| formula | space group | system | functional | remark | result | experiment |
|---|---|---|---|---|---|---|
| ZrPd3Hg4 | I4/mmm | - | PBEsol | - | bulk modulus K 127 GPa | - |
| Au₂InSb | Pm | neutral missing Sb atom, 32 atoms per supercell, pure elements as reference | HSE06 | doubtful: it includes the strain energy of another functional's geometry | defect formation energy 0.8 eV | - |
| Sn₃ScMg₂ | - | (100) surface slab, thickness ≈ 9 Å, indexed as {110} in the underlying tetragonal cell | r²SCAN | - | work function Φ 3.9 eV | - |
| AuAg₅CuPd | Fmm2 | - | EAM (force field) | - | volume per atom 16 Å³/atom | - |
| (010) ScSbTe₃ surface | Pnma | film 6.3 angstroms in thickness | r²SCAN | - | conduction band minimum below the vacuum level 4.7 eV | - |
| Cd₈Se₃Te₅ | Cm | neutral missing Te atom (site 1 of 3), calculated in a cell of 32 atoms | r²SCAN | - | average outward relaxation of the first-neighbor shell around the defect -0.373 angstrom; largest displacement of a host atom 0.876 angstrom | - |
| Fe₅Ge₃ | P6₃/mcm | In dopant on a Ge site, 1 of 12 replaced | PBEsol | - | substitutional energy 1.2 eV | - |
| Cd8Se3STe4 | Pm | - | Stillinger-Weber (force field) | - | Hill shear modulus 24.70 GPa; Hill-averaged Young's modulus 63.22 GPa; highest Γ-point phonon frequency of the simulation cell 337.8 cm^-1; enthalpy of mixing ΔH_mix from the R3m end members Cd₂SeTe and Cd₂STe 0.735 meV atom⁻¹; Poisson's ratio (Voigt–Reuss–Hill average) 0.280; polycrystalline longitudinal elastic wave velocity vl 3.750 km/s | - |
| Al₄SrBaS₄Se₄ | C222 | - | LMBJ | - | CBM effective mass 0.63 mₑ | - |
| MgSb2F8 | C2/m | sheet, 1 layer | HSE06+D3 | - | calculated lowest direct bandgap 6.679 eV; orientationally averaged effective hole mass (harmonic average) 3.766 mₑ | - |
| (110) InRh₄Mg₅ surface | P4/mmm | film 8.8 angstroms in thickness | BEEF-vdW | - | work function Φ 4.4 eV | - |
| TlYSeTe | P6̄m2 | neutral missing Se atom, 32 atoms per supercell, pure elements as reference | r²SCAN | - | defect formation energy 4.4 eV | - |
| α-V₂O₅ | Pmmn | - | r2SCAN+rVV10 | doubtful: it relaxed to a cell whose proportions differ from the given one's by over 8% | volume per atom 12 Å³/atom | volume = 12.91 Å³/atom (diffraction) |
| (010) SnMgSr surface | Pnma | film 7.3 angstroms in thickness | r²SCAN | - | E_surf 0.8 J/m2 | - |
| (010) AgCs₂Cl₇ surface | I4/mmm | film 15.1 angstroms in thickness | HSE06 | - | ionization energy 7.6 eV | - |
| Zr2Ni3Sn2 | R3m | neutral Sn-on-Zr antisite (13-fold site), 28-atom cell | r²SCAN | - | average outward relaxation of the first-neighbor shell around the defect -0.013 angstrom; largest displacement of a host atom 0.153 angstrom | - |